First-principles data

- InGaAlAs₃ (space group Cm, monoclinic): HSE06@PBE calculated smallest direct gap 1.027 eV
- SnGeSeTe (space group R3m, rhombohedral): r2SCAN+rVV10 calculated smallest direct gap 0.524 eV
- Hf3ZrSSe7 (space group Cm), sheet, 1 layer: HSE06@PBE calculated smallest direct gap 1.395 eV
- InGaSb₂ (space group P3m1, trigonal), (11-20) face, 6.8 Å film: DFT-r2SCAN calculated smallest direct gap 1.170 eV [lab value: bulk Ga0.5In0.5Sb (alloy, F-43m): band gap = 0.34 eV]
- NaAsF6 (space group Fm-3m), (001) surface, 4.0 Å film: DFT-HSE06 calculated smallest direct gap 7.870 eV
- MoSeTe (space group P-3m1, trigonal): rVV10 calculated smallest direct gap 1.227 eV
- SnSiO₄ (space group Cmmm, orthorhombic): HSE06@PBE calculated smallest direct gap 4.324 eV
- HfO₂, (100) film, about 12 Å thick: HSE06@PBE calculated smallest direct gap 5.987 eV
- β-Si₃N₄, (0001) face, 4.4 Å film: DFT-PBE calculated smallest direct gap 1.372 eV [lab value: bulk Si3N4 (cubic spinel, Fd-3m): band gap = 4.8 eV (powder, soft X-ray absorption and emission spectroscopy)]
- Mo₃S₄Se₂ (space group Cm, monoclinic), sheet, 1 layer: PBE+D3(BJ) calculated smallest direct gap 1.708 eV
- HfSnS4 (space group C2/m), sheet, 1 layer: DFT-HSE06 calculated smallest direct gap 1.886 eV
- γ-InSe, sheet, 2 layers: DFT-HSE06 calculated smallest direct gap 1.831 eV [lab value: bulk InSe (rhombohedral, R3m): smallest direct gap = 1.35 eV]
- Hg₂ZnTe₃ (space group Imm2, orthorhombic), (010) face, 13.8 Å film: PBE+D3 calculated smallest direct gap 0.792 eV
- chalcopyrite ZnSnSb₂, (110) face, 6.7 Å film: HSEsol (remark: doubtful: the gap is so narrow that the bands may be crossed or inverted) calculated smallest direct gap 0.648 eV [lab value: bulk ZnSnSb2 (I-42d): band gap = 0.4 eV]
- SnSi₂Ge₃ (space group Imm2, orthorhombic), (010) face, 6.1 Å film, hydrogen-capped: DFT-PBEsol calculated smallest direct gap 1.033 eV
- Bi₂Br₃I₃ (space group Cm, monoclinic): PBE0@PBE calculated smallest direct gap 3.634 eV
- rhombohedral GeTe, (11-20) face, 6.3 Å film: HSEsol calculated smallest direct gap 1.052 eV
- 4H-Ge (space group P63/mmc), (0001) surface, 6.7 Å film, hydrogen-capped: DFT-HSE06 calculated smallest direct gap 1.288 eV
- LiZnSb (space group P6₃mc, hexagonal): DFT-PBEsol calculated smallest direct gap 0.493 eV
- sanmartinite (ZnWO₄): DFT-PBEsol calculated smallest direct gap 2.843 eV
- CuPt-ordered InGaP₂, (11-20) face, 6.0 Å film: HSE06@PBE calculated smallest direct gap 1.376 eV [lab value: bulk Ga0.5In0.5P (CuPt-ordered, R3m): band gap = 1.85 eV (298 K, ordered alloy, smallest gap observed)]
- hexagonal diamond Si, (10-10) face, 13.3 Å film, hydrogen-capped: DFT-PBEsol calculated smallest direct gap 0.599 eV [lab value: bulk Si (diamond, Fd-3m): smallest direct gap = 3.35 eV (0 K, at zone centre)]
- CdZnS₂ (space group P3m1, trigonal): HSE06@PBE calculated smallest direct gap 2.348 eV
- BiSb (space group R3m, rhombohedral), (11-20) face, 11.1 Å film: DFT-PBEsol (remark: doubtful: the gap is so narrow that the bands may be crossed or inverted) calculated smallest direct gap 0.265 eV